First-principles data

Formula; Symmetry; Case; Method; Remark; Volume [Å³ per atom]; expt.
Pb2SbBr; P3m1; +1.5% biaxial strain in the (0001) plane; PBE; -; 39.9; -
Ti2AuCuSi4; P-4m2, No. 115; -; r2SCAN; -; 14.4; -
Sr2CaGa3Sn3H3; R3, No. 146; -; r2SCAN; -; 21.5; -
FeAlO3; R32, No. 155; -; PBEsol; not the ground state; 9.3; FeAlO3 (Pna21): volume 9.82 Å³/atom (30 K, diffraction)
PtTe; P63/mmc, No. 194; pressurized to 1 GPa; PET-OMat-S (machine-learned potential); -; 22.0; PtTe (P63/mmc) at ambient pressure: volume 19.93 Å³/atom (diffraction)
Ga2InAlP4; P3m1, No. 156; -; PBE+D3; -; 22.1; -
SnSi3O8; Cmmm; -0.8% uniaxial strain along [001]; rigid-ion Morse (force field); -; 9.2; -
PbSi2CGe2; P3m1, No. 156; (0001) biaxial strain, ε = -1.6%; rVV10; -; 19.2; -
BeCd2PbSe4; Pmm2, No. 25; -; PBEsol; -; 26.4; -
WMo3Se2Te6; P-6m2; -; rev-vdW-DF2; -; 24.1; -
AlNbO4; P-4m2, No. 115; -; LDA; -; 9.5; -
Ga2AlPAs2; P3m1, No. 156; -; PBE; -; 22.7; -
AlB2P2As; P3m1; -; PBEsol; -; 14.5; -
calcite-type AlBO3; R-3c, No. 167; (0001) biaxial strain, ε = +3%; PET-OMat-S (machine-learned potential); -; 8.5; unstrained AlBO3 (R-3c): volume 7.91 Å³/atom (diffraction)
ZrP; Fm-3m, No. 225; pressurized to 2.5 GPa; PBEsol; -; 17.6; ZrP (Fm-3m) at ambient pressure: volume 18.30 Å³/atom (diffraction)
CaPbPI; Pmm2; -; PBE; -; 42.1; -